Calculated properties

Compound; Space group; System; Method; Heat of formation [eV per atom]; lab value
Na2Au3Pb; R-3m; -; r²SCAN; -0.3; -
CsYZnSe3; Cmcm, #63; -; r²SCAN; -1.7; -
Cs2NaTlBr6; Fm-3m; -; r2SCAN+rVV10; -1.5; -
Cs2NaAlF6; Fm-3m, #225; -; r2SCAN+rVV10; -3.5; -
MnNiCuGe; F-43m, #216; -; r²SCAN; -0.1; -
Cd3SnAs2Te2; Pmc2_1, #26; -; PBEsol; -0.2; -
LiSmSe2; P-3m1, #164; -; r2SCAN+rVV10; -1.9; -
PtGa; Pm-3m, #221; -; r²SCAN; -0.5; PtGa (P213): formation enthalpy -115 kJ/mol (give or take 0.024, by direct synthesis calorimetry)
NaAlSi2O6 jadeite; -; -; PBEsol; -2.8; formation enthalpy -719.87 kcal/mol (jadeite, 298 K)
CaCO3; P-1, #2; -; r2SCAN+rVV10; -2.5; CaCO3 (phase not stated): formation enthalpy -1207.1 kJ/mol (298 K, polymorph not named, listed separately from calcite)
Fe5Rh3O12; P1; -; r2SCAN+U; -1.4; -
Sr2LuTa3O11; P2_1/m, #11; -; HSE06; -3.2; -
Mn7SiO12; P4_2/nmc, #137; -; r2SCAN+U; -2.2; Mn7SiO12 (braunite, I41/acd): formation enthalpy -4261 kJ/mol (powder, 298.15 K, phase equilibrium with third-law analysis)
Cs2RbCrO4; P2_1, #4; -; r2SCAN+U; -2.0; -
LaRhIn4; Pmma; -; r²SCAN; -0.6; -
Fe2O3; C2, #5; -; r²SCAN; -1.6; Fe2O3 (α, R-3c): formation enthalpy -824.2 kJ/mol (298 K)
VMoO5; P4/n, #85; -; r2SCAN+U+rVV10; -2.1; -
2H-MoSe2; -; -; r2SCAN+D4; -0.8; formation enthalpy -234.2 kJ/mol (powder, 298.15 K, fluorine-combustion calorimetry)
FeSeBr; Pmn21; -; r2SCAN+rVV10; -0.4; -
WIr2; Cmcm, #63; -; r²SCAN; -0.3; -
Au12S3Br4; Fmm2, #42; -; r2SCAN+rVV10; 0.0; -
alpha-Bi2O3; P2_1/c, #14; no spin; r²SCAN; -1.3; Bi2O3 (P21/c): formation enthalpy -584 kJ/mol
LuCuSi; P-6m2, #187; -; r²SCAN; -0.7; -
CuPt3O4; Pm-3n; -; r²SCAN; -0.4; -